- bcc tantalum, biaxial ε∥ = -1.5%, (111) plane: optB86b-vdW DOS within ~0.2 eV of EF 1.365 states/eV per atom, mean carrier speed at the Fermi energy 5.912 10⁵ m/s, directionally averaged bare plasma frequency 9.073 eV, ωp (basal plane) 9.060 eV, intraband plasma frequency ωp (E ∥ c) 9.100 eV, ⟨ρλ⟩ (orientational average) 4.120 10⁻¹⁶ Ω m² [observed: unstrained Ta (Im-3m): plasma energy 6.2 eV, plasma energy 7.2 eV (295 K, Drude fit)]
- TaW₂S₂Se₄ (P3m1, no. 156): LDA DOS within ~0.2 eV of EF 0.472 states/eV per atom
- LaPdAuZn (R3m, no. 160), in the unit cell of LaPdCuZn: LDA DOS within ~0.2 eV of EF 0.447 states/eV per atom, mean carrier speed at the Fermi energy 5.888 10⁵ m/s
- Ga2Si (C2/m), on the lattice of Ga2Al: LDA DOS within ~0.2 eV of EF 0.388 states/eV per atom, mean carrier speed at the Fermi energy 12.12 10⁵ m/s
- Sr₃In (P4/mmm, no. 123): vdW-DF2 DOS within ~0.2 eV of EF 1.077 states/eV per atom, mean carrier speed at the Fermi energy 3.250 10⁵ m/s, directionally averaged bare plasma frequency 3.107 eV, ωp (basal plane) 3.284 eV, intraband plasma frequency ωp (E ∥ c) 2.720 eV, ⟨ρλ⟩ (orientational average) 22.94 10⁻¹⁶ Ω m²
- MoRh5 (P-62m), on the lattice of MoPd5: AM05 DOS within ~0.2 eV of EF 1.242 states/eV per atom
- Ni₃Pd (I4/mmm, no. 139), in the unit cell of Pt₃Pd: BLYP DOS within ~0.2 eV of EF 2.136 states/eV per atom, mean carrier speed at the Fermi energy 1.953 10⁵ m/s, electron spin polarization in an energy window around EF -83.86 %, maximum local spin moment 0.839 μB
- NbPt₂Cu (P4/mmm, no. 123): GGA-PBEsol DOS within ~0.2 eV of EF 1.221 states/eV per atom, mean carrier speed at the Fermi energy 2.755 10⁵ m/s, elastic stiffness constant C11 302.1 GPa, elastic stiffness constant C12 232.3 GPa, elastic stiffness constant C13 185.9 GPa, elastic stiffness constant C33 376.7 GPa
- TaW₄Ti (Cmm2, no. 35): WC DOS within ~0.2 eV of EF 0.867 states/eV per atom
- LuIr (P6₃/mmc, no. 194), uniaxial strain ε = +1.2% along [0001]: r²SCAN+D3(BJ)+SOC DOS within ~0.2 eV of EF 0.722 states/eV per atom, mean carrier speed at the Fermi energy 4.040 10⁵ m/s, energy relative to the unstrained structure 1.119 meV atom⁻¹, tension-positive uniaxial stress 1.448 GPa
- La₄Au₃Zn (P4/mmm, no. 123), 8 GPa: GGA-PBEsol DOS within ~0.2 eV of EF 0.849 states/eV per atom
- YRh₂PtB (P4/mmm, no. 123): GGA-PBEsol DOS within ~0.2 eV of EF 0.055 states/eV per atom, G_VRH 84.99 GPa, E_VRH 223.8 GPa, elastic stiffness constant C11 345.0 GPa, elastic stiffness constant C12 137.3 GPa, elastic stiffness constant C13 118.9 GPa
- Pd2In3 (P-3m1), +1% uniaxial strain along [11-20]: r²SCAN DOS within ~0.2 eV of EF 0.282 states/eV per atom, energy relative to the unstrained structure 0.634 meV atom⁻¹, tension-positive uniaxial stress 0.932 GPa
- ordered In₀.₅Ga₀.₅Sb₀.₇₅As₀.₂₅ (P3m1, no. 156): optB86b-vdW DOS within ~0.2 eV of EF 0.089 states/eV per atom
- MoPt₂ (Immm, no. 71), uniaxial strain ε = -1.5% along [100]: GGA-PBEsol DOS within ~0.2 eV of EF 0.605 states/eV per atom, mean carrier speed at the Fermi energy 5.393 10⁵ m/s, energy relative to the unstrained structure 4.281 meV atom⁻¹, tension-positive uniaxial stress -6.456 GPa
- ScZrTi₂As₂ (I4mm, no. 107), in the unit cell of ScZrTi₂Sb₂: TM DOS within ~0.2 eV of EF 0.828 states/eV per atom
- Sc₂Ru₃Pt (R-3m, no. 166): LDA DOS within ~0.2 eV of EF 0.766 states/eV per atom
- MgCaNi₂P₂ (P-3m1, no. 164): GGA-PBEsol DOS within ~0.2 eV of EF 0.433 states/eV per atom, G_VRH 60.08 GPa, E_VRH 151.1 GPa, elastic stiffness constant C11 228.9 GPa, elastic stiffness constant C12 65.46 GPa, elastic stiffness constant C13 64.27 GPa
- Cd2InN (P63/mmc): r²SCAN DOS within ~0.2 eV of EF 0.412 states/eV per atom
- Sr2AgAuCo2Si4 (C222): PBEsol+SOC DOS within ~0.2 eV of EF 0.663 states/eV per atom, maximum local spin moment 1.079 μB, highest atom-resolved orbital moment mL in absolute value 0.069 μB
- Hf4GeC2P (P-6m2): HSE DOS within ~0.2 eV of EF 0.249 states/eV per atom
- MoSi2-type Au2Al (I4/mmm): rSCAN DOS within ~0.2 eV of EF 0.226 states/eV per atom, mean carrier speed at the Fermi energy 12.23 10⁵ m/s
- MgSc3Ir2 (P4/mmm): HISS+SOC DOS within ~0.2 eV of EF 0.244 states/eV per atom
- Sr2CuGa3 (P-6m2): r²SCAN DOS within ~0.2 eV of EF 0.669 states/eV per atom, directionally averaged bare plasma frequency 4.531 eV, ωp (basal plane) 5.393 eV, intraband plasma frequency ωp (E ∥ c) 1.851 eV, ⟨ρλ⟩ (orientational average) 14.16 10⁻¹⁶ Ω m², ρ0λ within the basal plane 10.61 10⁻¹⁶ Ω m²
- La3Bi2S (Immm): r²SCAN+SOC DOS within ~0.2 eV of EF 0.391 states/eV per atom
- TiRu2CN2 (Cm), on the lattice of TiMo2CN2: rev-vdW-DF2 DOS within ~0.2 eV of EF 0.506 states/eV per atom
- hexagonal dicobalt germanide (P6₃/mmc, no. 194): HSE12 DOS within ~0.2 eV of EF 0.413 states/eV per atom
- YGaH₆ (R-3m, no. 166): HISS DOS within ~0.2 eV of EF 0.029 states/eV per atom
- ordered Zr₀.₅Ti₀.₅ZnCuIn (P-4m2, no. 115): LDA DOS within ~0.2 eV of EF 0.472 states/eV per atom
- ordered Sn₀.₅Ge₀.₅As (I-42d, no. 122): MS1 DOS within ~0.2 eV of EF 0.304 states/eV per atom
- Ta₂VSi₆ (C222, no. 21): LAK DOS within ~0.2 eV of EF 0.347 states/eV per atom
- Ti₂CrN (R-3m, no. 166), in the unit cell of Zr₂CrN: optB86b-vdW+SOC DOS within ~0.2 eV of EF 1.167 states/eV per atom, maximum local spin moment 3.811 μB, highest atom-resolved orbital moment mL in absolute value 0.023 μB